First-principles data

Y6InBiO2 (space group Fm-3m), +0.5% uniaxial strain along [110]
functional: r2SCAN meta-GGA
remark: without LO-TO splitting
top zone-centre optical mode: 362 cm^-1

LiNbO$_2$ (space group R3m)
functional: DFT (PBEsol)
remark: without LO-TO splitting
top zone-centre optical mode: 632 cm^-1

PdCu$_2$Ag (space group P4/mmm)
functional: PET-OMAD-S (machine-learned potential)
remark: without LO-TO splitting
top zone-centre optical mode: 224 cm^-1

Y$_3$RuZn$_2$ (space group P4/mmm)
functional: DFT (PBEsol)
remark: without LO-TO splitting
top zone-centre optical mode: 198 cm^-1

NiAs-type MgTe (space group P6$_3$/mmc)
functional: DFT (PBEsol)
remark: without LO-TO splitting
top zone-centre optical mode: 306 cm^-1

CrB-type ZrSi
functional: DFT-LDA
remark: without LO-TO splitting
top zone-centre optical mode: 413 cm^-1

Ga$_2$TeSe (space group R3m)
functional: rev-vdW-DF2
remark: without LO-TO splitting
top zone-centre optical mode: 281 cm^-1

In4AsBi3 (space group P-43m)
functional: optB88-vdW
remark: without LO-TO splitting
top zone-centre optical mode: 168 cm^-1

Hf2TiS3Se3 (space group R3)
functional: r2SCAN+rVV10
remark: without LO-TO splitting
top zone-centre optical mode: 321 cm^-1

SnSi9 (space group R3m)
functional: PET-MAD-S 1.6 (machine-learned potential)
remark: without LO-TO splitting
top zone-centre optical mode: 504 cm^-1

BiGaTeO$_6$ (space group P312)
functional: DFT (PBEsol)
remark: without LO-TO splitting
top zone-centre optical mode: 676 cm^-1

Ba$_2$Mg$_2$SiGe (space group Pmc2$_1$)
functional: DFT (PBEsol)
remark: without LO-TO splitting
top zone-centre optical mode: 251 cm^-1

PtPdCd (space group C2/m), on the lattice of PtPdIn
functional: r2SCAN meta-GGA
remark: without LO-TO splitting
top zone-centre optical mode: 181 cm^-1

Nb$_8$Ir (space group I4/mmm)
functional: r2SCAN meta-GGA
remark: without LO-TO splitting
top zone-centre optical mode: 233 cm^-1

Mg$_2$HgZn$_2$Se$_5$ (space group I$\bar{4}$m2)
functional: PET-MAD-S 1.6+D3(BJ) (machine-learned potential)
remark: without LO-TO splitting
top zone-centre optical mode: 340 cm^-1

defect chalcopyrite CdAl$_2$Se$_4$ (space group I$\bar{4}$), on the lattice of MgAl2Se4
functional: DFT (PBEsol)
remark: without LO-TO splitting
top zone-centre optical mode: 373 cm^-1

RuAl$_7$ (space group P4/mmm)
functional: r2SCAN meta-GGA
remark: without LO-TO splitting
top zone-centre optical mode: 367 cm^-1

Cu$_3$Nb$_2$O$_8$ (space group P$\bar{1}$)
functional: r2SCAN meta-GGA
remark: not the ground state; without LO-TO splitting
top zone-centre optical mode: 796 cm^-1
measured: highest zone-centre phonon = 886 cm⁻¹ (powder, 295 K, Raman)

rubidium potassium rhenium oxide (RbK2ReO4) (space group I-4, no. 82), +0.8% biaxial strain in the (001) plane
functional: SevenNet-0 (machine-learned potential)
remark: without LO-TO splitting
top zone-centre optical mode: 752 cm^-1

KNaAsH (space group P3m1)
functional: HSE06 hybrid DFT
remark: without LO-TO splitting
top zone-centre optical mode: 1987 cm^-1

CaSc$_2$ZrO$_6$ (space group R3), +1.2% shear strain between [11-20] and [0001]
functional: r2SCAN meta-GGA
remark: without LO-TO splitting
top zone-centre optical mode: 660 cm^-1

Sr$_2$CuZnO$_4$ (space group P4/mmm)
functional: r2SCAN meta-GGA
remark: without LO-TO splitting
top zone-centre optical mode: 764 cm^-1

Mg$_2$SrBr$_6$ (space group P$\bar{6}$2m)
functional: PET-MAD-S 1.6 (machine-learned potential)
remark: without LO-TO splitting
top zone-centre optical mode: 237 cm^-1

Y$_2$S$_3$ (space group P$\bar{3}$m1)
functional: HSE06 hybrid DFT
remark: without LO-TO splitting
top zone-centre optical mode: 309 cm^-1